Calculated properties

Compound & Symmetry & System & Method & Result & measured \\
\hline
hexagonal boron nitride & - & ε_biax = -2.4% in the (0001) plane & r²SCAN+rVV10 & atomic volume 8 Å3/atom & unstrained BN (P63/mmc): volume = 9.04 Å³/atom (diffraction) \\
Ca2PdAu & Amm2 & - & r2SCAN & electron-phonon coupling strength λ 0.153; electron mean free path λ (300 K) 21.41 nm & - \\
Ruddlesden-Popper Ba₂ZrO₄ & I4/mmm, tetragonal & ε_biax = -4.5% in the (001) plane & r2SCAN & atomic volume 16 Å3/atom & unstrained Ba2ZrO4 (I4/mmm): volume = 17.16 Å³/atom (diffraction) \\
Cs3RbAg2P2 & Pm & - & r2SCAN & E_form -0.4 eV per atom & - \\